DFT results

We ran BEEF-vdW on PtLaSbO₆ in P312, No. 149 and found that its average volume per atom is 14.4 Å3/atom. We ran DFT-HSE06 on MnZn13 in C2/m (remark: doubtful) and found that its average volume per atom is 15.3 Å3/atom. We ran DFT-PBEsol on IrRhSrGe₂ in I4̄m2, No. 119 and found that its average volume per atom is 18.7 Å3/atom. When MgGeP2 in I-42d is calculated with DFT-r2SCAN, the average volume per atom is 22.0 Å3/atom. When PbSiGe₂ in Pmm2, No. 25 is calculated with DFT-HSE06, the average volume per atom is 26.1 Å3/atom. When full-Heusler Ni₂MnSb is calculated with DFT-PBEsol, the average volume per atom is 13.3 Å3/atom. When it is measured, the volume is 13.50 Å³/atom (diffraction). When Ni₃IrTi₄ in R3̄m, No. 166 (+0.8% biaxial strain in the (0001) plane) is calculated with r2SCAN+rVV10, the average volume per atom is 13.7 Å3/atom. When AlMo₄W₂Ti in R3̄m, No. 166 (R-3m order with 100% unlike pairs) is calculated with DFT-PBEsol, the average volume per atom is 15.2 Å3/atom.